Calculated properties

r2SCAN+SOC gives In2AlGaN3As in Pm a formation energy of -0.3 eV/atom.

LDA predicts that α-Sb2Te3 has a volume of 32 Å³/atom. In the lab, it shows a volume of 31.24 Å³/atom (diffraction).

r2SCAN predicts that Cr2Pt3 in I4/mmm (remark: doubtful: it relaxed to a cell whose proportions differ from the given one's by over 8%) has a volume of 15 Å³/atom.

HSE06 predicts that Mg2AgInS4 in I-42m has a theoretical band gap of 2.8 eV.